Computed values

Calculations on Pb3SnS4 (space group C2/m) (+1.5% biaxial strain in the (001) plane, other dimensions held) with DFT-PBEsol yield a strain energy of 4.858 meV/atom and a mean in-plane stress (negative in compression) of 1.981 GPa.

With PET-OMAD-S (machine-learned potential), we obtain for InGa4N3As2 (space group R3m) a lowest optical phonon frequency at Γ (imaginary shown as negative) of 38.36 cm⁻¹.

With DFT-PBEsol, we obtain for LaYNi4In2 (space group P-6m2) a formation enthalpy of -0.38 eV/atom.

With MACE-MPA-0+D3(BJ) (machine-learned potential), we obtain for CsPbInCl6 (space group P312) a formation enthalpy of -1.56 eV/atom.

Calculations on Rh3CuIn4 (space group P4/mmm) with SCAN (remark: doubtful: it includes the strain energy of another functional's geometry) yield a formation enthalpy of -0.32 eV/atom.

With DFT (LDA), we obtain for Cs2Ga2SeTe3 (space group C2) a directionally averaged hole effective mass (harmonic mean) of 0.505 m0.

Calculations on In2GaBSb2P2 (space group Pmm2) with DFT-HSE06 yield a DOS within ~0.2 eV of EF of 0.063 states/eV per atom.

Calculations on Ca2MgN2 (space group C2/m) with DFT-PBEsol yield a lowest optical phonon frequency at Γ (imaginary shown as negative) of 147.5 cm⁻¹.

With HSE06+D3(BJ), we obtain for Sn3S5Se (space group P31m) (+0.75% biaxial strain in the (0001) plane) a lowest optical phonon frequency at Γ (imaginary shown as negative) of 68.40 cm⁻¹.

With DFT-HSE06, we obtain for B2 NiMn (space group Pm-3m) (+3% uniaxial strain along [111]) a theoretical band gap of 0.00 eV. Experimentally, unstrained NiMn (L1_0, P4/mmm) has a band gap of 0 eV (a metal, no gap).

With DFT-PBEsol, we obtain for TaSn (space group I4/mmm) (on the lattice of VSn) a resistivity ρ at 300 K of 70.0 μΩ cm.

With DFT-HSE06, we obtain for AcGaF6 (space group R-3m) (at 8 GPa) a volume of 12.1 Å³ per atom.

With DFT-r2SCAN, we obtain for In3Ga2P3As2 (space group R3m) an incompressibility of 68 GPa.

Calculations on ZnCd3STe3 (space group R3m) with TM yield a directionally averaged hole effective mass (harmonic mean) of 0.202 m0.

With DFT-r2SCAN, we obtain for In8PAs7 (space group R3m) (remark: without LO-TO splitting) an ω_max(Γ) of 317 cm⁻¹.

With DFT-PBEsol, we obtain for Li3Mg2BiO6 (space group C2/m) a formation enthalpy of -1.99 eV/atom.

Calculations on Ba3OS2 (space group P-3m1) (+2.4% uniaxial strain along [1-100]) with MACE-MPA-0 (machine-learned potential) yield a volume of 29.7 Å³ per atom.

With DFT-r2SCAN, we obtain for Zn2SSe (space group P63mc) (remark: without LO-TO splitting) an ω_max(Γ) of 334 cm⁻¹.

With DFT-HSE06, we obtain for CrIr5 (space group Cmmm) a formation enthalpy of -0.12 eV/atom.

With DFT-PBEsol, we obtain for BaSr5Zr6O18 (space group P-6m2) a formation enthalpy of -3.27 eV/atom.

Calculations on Y3ZrN4 (space group Cmmm) with DFT-PBEsol yield a DOS within ~0.2 eV of EF of 0.145 states/eV per atom.

With rVV10, we obtain for HfCl4 (space group I-42m) a volume of 30.1 Å³ per atom. Experiment gives HfCl4 (P2/c) a volume of 27.35 Å³/atom (diffraction).

Calculations on RuCo4Al5 (space group P4/mmm) with DFT-PBEsol yield a volume of 11.7 Å³ per atom.

With DFT-PBEsol, we obtain for ZrTa2Mo6 (space group P-31m) (remark: without LO-TO splitting) an ω_max(Γ) of 229 cm⁻¹.